Computed values

Crystal	Case	experiment	Functional	Mean atomic volume [Å^3/atom]
ilmenite-type magnesium metagermanate	+0.5% uniaxial deformation along [0001]	unstrained MgGeO3 (R-3): volume 9.67 Å³/atom (diffraction)	r2SCAN meta-GGA	9.7